{"formula": "GaZnMg6", "sg": "Fmmm, orthorhombic", "case": "tin on the magnesium site (next to 2 Ga, 8 Mg and 2 Zn), substitution level 1/24", "xc": "DFT (r2SCAN)", "D(E) averaged from about 0.4 eV below to about 0.4 eV above EF [states/eV per atom]": 0.362}
{"formula": "Ti2MoPd", "sg": "P4/mmm", "case": "Mn substituting for Mo, 1 in 8", "xc": "SevenNet-l3i5 (machine-learned potential)", "substitution energy [eV]": 0.21}
{"formula": "Co2Fe2Mn", "sg": "P-1, triclinic", "xc": "DFT (PBEsol)", "formation energy from the elements [eV/atom]": 0.06}
{"formula": "In3Ga2Al3N8", "sg": "Cmm2", "case": "neutral Ga vacancy (site 1 of 2), 32-atom cell", "xc": "DFT (r2SCAN)", "remark": "doubtful: the cell, or its vacuum, may be too small for this result", "total spin magnetic moment of the cell [Bohr magnetons]": 0.999, "maximum site-projected spin moment [Bohr magnetons]": 0.344}
{"formula": "LuLa3O6", "sg": "Pm, monoclinic", "case": "neutral lanthanum monovacancy (site 2 of 3), 30-atom supercell", "xc": "DD-r²SCANH", "calculated electronic gap between occupied and empty levels [eV]": 2.649, "maximum site-projected spin moment [Bohr magnetons]": 0.700}
{"formula": "(11-20) AlInSb2 surface", "sg": "R3m, rhombohedral", "case": "thickness t = 4.5 Å", "xc": "DFT (PBEsol)", "surface energy per unit area [J m⁻²]": 0.44}
{"formula": "Cu2RuO5", "sg": "C2/m, monoclinic", "case": "neutral copper monovacancy (5-fold site), 32-atom supercell", "xc": "DFT (r2SCAN)", "average outward breathing displacement of the defect's nearest neighbours [Å]": 0.119, "maximum host-atom displacement [Å]": 0.357}
{"formula": "Mo3SnS7Te", "sg": "P3m1", "xc": "rVV10", "D(E) averaged from about 0.4 eV below to about 0.4 eV above EF [states/eV per atom]": 0.119}
{"formula": "HfTe3", "sg": "P21/m", "case": "Bi substituting for Hf, 1 in 8", "xc": "r²SCAN+rVV10", "substitution energy [eV]": 3.40}
{"formula": "AlIn2Sc3N6", "sg": "P2/m, monoclinic", "xc": "DFT (r2SCAN)", "formation energy from the elements [eV/atom]": -1.21}
{"formula": "SnHf3Se8", "sg": "P2/m, monoclinic", "case": "neutral interstitial hydrogen atom, 24-atom host supercell, chemical potentials taken from the elemental phases", "xc": "N12", "remark": "doubtful: it includes the strain energy of another functional's geometry", "formation energy [eV]": 0.27}
{"formula": "Ga2MnTa", "sg": "P4/mmm, tetragonal", "case": "neutral manganese antisite on the gallium site, 32-atom supercell", "xc": "DFT (PBEsol)", "remark": "doubtful", "total spin magnetic moment of the cell [Bohr magnetons]": 21.21}
{"formula": "La4GeSb", "sg": "P21/m, monoclinic", "xc": "SevenNet-l3i5 (machine-learned potential)", "remark": "doubtful: it relaxed to a cell whose proportions differ from the given one's by over 8%", "bulk modulus K [GPa]": 43}
{"formula": "(0 0 1) BiMnSe2Br surface", "sg": "Pnma, orthorhombic", "case": "thickness t = 12.7 Å", "xc": "DFT (r2SCAN)", "remark": "not the ground state", "maximum site-projected spin moment [Bohr magnetons]": 4.539}
{"formula": "W2MgO6", "sg": "Pmn21, orthorhombic", "case": "calcium on the magnesium site, substitution level 1/4", "xc": "r²SCAN+SOC", "remark": "doubtful: it includes the strain energy of another functional's geometry", "substitution energy [eV]": -1.62}
{"formula": "LaVO4", "sg": "I41/a", "xc": "mTASK", "calculated VBM–CBM gap [eV]": 4.23, "measured": "LaVO4 (monoclinic monazite, P21/c): band gap = 3.5 eV (powder)"}
{"formula": "CdZnS2", "sg": "P-4m2", "case": "(100) surface, 5.9 Å film", "xc": "DFT (r2SCAN)", "VBM depth below vacuum [eV]": 6.07}
{"formula": "Fe6BGe2", "sg": "P-62m, hexagonal", "xc": "DFT (PBEsol)", "D(E) averaged from about 0.4 eV below to about 0.4 eV above EF [states/eV per atom]": 0.675, "spin polarization near the Fermi level [%]": -45.35, "maximum site-projected spin moment [Bohr magnetons]": 2.264}
{"formula": "(0001) Zn2PdMg4 surface", "sg": "R-3m, rhombohedral", "case": "thickness t = 21.6 Å", "xc": "hybrid DFT (HSE06)", "remark": "doubtful: it includes the strain energy of another functional's geometry", "surface energy per unit area [J m⁻²]": 0.74}
{"formula": "NbTa2HfN4", "sg": "P3m1, trigonal", "case": "neutral hafnium antisite on the niobium site, 32-atom host supercell, chemical potentials taken from the elemental phases", "xc": "PET-MAD-S 1.6 (machine-learned potential)", "formation energy [eV]": -1.23}
{"formula": "rock-salt ZrN", "sg": "Fm-3m", "case": "Sb substituting for Zr, 1 in 16", "xc": "DFT (r2SCAN)", "unit-cell parameter a [Å]": 4.607, "average distance from the dopant site to its 6 nearest neighbors [Å]": 2.319, "ΔV/V (per-atom volumes) [%]": 1.381}
{"formula": "GaSiO3", "sg": "P-31m", "xc": "PET-OMAD-S (machine-learned potential)", "mean atomic volume [Å³/atom]": 11.5}
{"formula": "Nb5Mo4", "sg": "I4/mmm", "case": "(110) surface, 20.4 Å film", "xc": "DFT (r2SCAN)", "average nearest-neighbor distance [Å]": 2.744, "slab thickness d between the centres of the outermost atoms [Å]": 18.17, "minimum distance between any two atoms [Å]": 2.714}
{"formula": "TcCs2Br6", "case": "(110) slab, thickness t ≈ 11 Å (ordered-cell indices), I substitution at the outermost Br sites", "xc": "DFT (r2SCAN)", "calculated VBM–CBM gap [eV]": 0.00}